DFT results

ordered Hf0.25Ti0.75 (P4/mmm), Mo on the Hf site, 1 in every 8 substituted by PBE => density of states within about 0.4 eV of the Fermi energy 1.675 states/eV per atom
rutile titanium(IV) oxide (P4_2/mnm), neutral Ti vacancy, 24-atom supercell by WC (remark: doubtful: the moment doesn't fit the electron count, so bands are partly filled on this k-mesh) => calculated largest spacing between adjacent energy levels near the Fermi level 1.890 eV, calculated gap between the highest occupied and lowest unoccupied levels 0.000 eV [lab value: undoped TiO2 (rutile, P42/mnm): band gap 2.9 eV (indirect)]
Al6C3N2 (R-3m), neutral Al vacancy (next to 1 C and 3 N), 33-site supercell, all Δμ = 0 relative to the elemental phases by PBE => formation energy 5.4 eV
NiNb4Si (P4/mcc) by PBEsol => lattice parameter a 6.163 angstrom, c-axis length 4.924 angstrom
ordered Si2.5Ge0.5N4 (I-4) by r2SCAN => transverse acoustic velocity vT in polycrystalline form 6.272 km/s, elastic Debye temperature θD 968.5 K
Mo3TaN4(10-10) surface (P-3m1), 7.4 Å slab by WC (remark: doubtful: it includes the strain energy of another functional's geometry) => γ_surf 2.5 J m⁻²
Sn2SSe (Amm2), sheet, 2 layers by rev-vdW-DF2 => ⟨dNN⟩ 2.658 angstrom, out-of-plane distance between the outermost atoms 8.653 angstrom, mean layer spacing 5.804 angstrom
ordered GeSe0.5Te0.5 (Cm) by PBEsol => mean atomic volume 24 Å³ per atom
WMoS4 (P-6m2), neutral S vacancy (next to 3 W), under +2.25% of biaxial strain in the (0001) plane, 24-atom cell by PBE+D3(BJ) => average displacement of first-nearest-neighbor atoms away from the defect site -0.038 angstrom, maximum host-atom displacement Δr_max 0.043 angstrom
TiZrBa2O6 (Fm-3m) by PET-MAD-S 1.6 (machine-learned potential) (remark: doubtful: the cell and its end members may not have kept one structure) => mixing energy relative to BaZrO3 and BaTiO3 in the Pm-3m structure -2.694 meV atom⁻¹
MoTaSe3Te (P3m1), N on the Se site (site 1 of 3), 1 in every 12 substituted by r²SCAN+rVV10 (remark: doubtful: it includes the strain energy of another functional's geometry) => substitution energy E_sub -0.1 eV
H2YGaO4 (Pm) by PBE => mean atomic volume 10 Å³ per atom
TiZrGe2Si2(100) surface (C2), 8.7 Å slab by MACE-MPA-0 (machine-learned potential) => γ_surf 1.4 J m⁻²
ordered Sc0.75Al0.25N (R-3m) by PBEsol => lattice parameter a 3.096 angstrom, c-axis length 30.16 angstrom, D_calc 4.334 g/cm^3, ⟨dNN⟩ 2.173 angstrom, closest atom–atom distance 2.113 angstrom
NiAs-type SnCu (P63/mmc), (11-20) surface, 4.1 Å film by PBE => work function φ 4.5 eV
Au2Cs2I5Cl (I4mm) by PBEsol => mean atomic volume 38 Å³ per atom
cesium chlorostannate (I4/mmm) by PBE+D3 (remark: doubtful) => hole effective mass mh* harmonically averaged over directions 1.696 m₀
ZrTiCN (P4/mmm) by SevenNet-0 (machine-learned potential) => elastic constant C44 101.3 GPa, isotropic Poisson ratio (VRH) 0.274, polycrystalline P-wave velocity 8.486 km/s, transverse acoustic velocity vT in polycrystalline form 4.735 km/s, elastic Debye temperature θD 695.2 K [lab value: ZrTiCN (alloy, Fm-3m): Poisson's ratio 0.21 (sound velocity)]
ordered InSe0.75S0.25 (P3m1), neutral Se vacancy (site 3 of 3), 32-site supercell, all Δμ = 0 relative to the elemental phases by PBE+D3(BJ) => formation energy 2.2 eV
ordered WSe0.25Te1.75 (Cm), As on the Te site (site 6 of 7), 1 in every 14 substituted by HSE06 => calculated gap between the highest occupied and lowest unoccupied levels 0.000 eV
BiSrS2F, neutral S vacancy (5-fold site) in a sheet, 20-atom supercell by r2SCAN (remark: doubtful) => work function φ 4.2 eV
Ga4AlP5 (Imm2), (100) surface, 7.8 Å film by PBE => EA 4.1 eV
epsilon-indium(II) selenide (P-6m2), neutral In interstitial, in-plane strain: +2% biaxial, plane: (0001), cell size: 32 atoms, μ_Se at the Se-rich limit by MACE-MPA-0+D3(BJ) (machine-learned potential) => formation energy 1.5 eV
Ru2VTa(110) surface (P4/mmm), 8.3 Å slab by PBEsol => ⟨dNN⟩ 2.558 angstrom, height difference between the highest and lowest nuclei in the film 6.349 angstrom, closest atom–atom distance 2.460 angstrom
gadolinium oxyselenide(101) surface (I4/mmm), 3.6 Å slab by PBEsol => calculated VBM–CBM gap 2.0 eV [lab value: bulk Gd2O2Se (P-3m1): band gap 3.6 eV (powder)]
Al3ScO6 (R3), Zr on the Sc site, 1 in every 4 substituted by PBEsol+U => total magnetization of the cell 1 μ_B, largest local spin magnetic moment μ_spin 0.482 μ_B
MoNbS4 (Cm) by SevenNet-0 (machine-learned potential) (remark: doubtful: it includes the strain energy of another functional's geometry) => formation enthalpy -0.9 eV atom⁻¹
Hf2Zr2Si3GeO16 (P-4m2) by SevenNet-0 (machine-learned potential) => Voigt–Reuss–Hill shear modulus 89.62 GPa, polycrystalline Young's modulus (Hill) 234.4 GPa, highest Γ-point phonon frequency of the simulation cell 998.8 cm⁻¹, mixing energy relative to HfZrSi2O8 and HfZrGe2O8 in the I-4m2 structure 4.490 meV atom⁻¹
ordered W0.5Mo0.5Se2 (Pmma), sheet, 2-layer by r²SCAN+rVV10 => EA 4.0 eV
TaNbAs4 (Cm), (010) surface, 10.1 Å film by LDA => work function φ 4.8 eV
β-gallium sesquioxide(110) surface (C2/m), 12.0 Å slab by PBE (remark: doubtful: the cells may differ in a second way, such as a distortion that only some of them made, so their differences needn't come from the stated change) => γ_surf 1.3 J m⁻²
Fe2PtNi (Pmmm), (110) surface, 8.5 Å film by PBEsol => ⟨dNN⟩ 2.470 angstrom, height difference between the highest and lowest nuclei in the film 6.390 angstrom, closest atom–atom distance 2.420 angstrom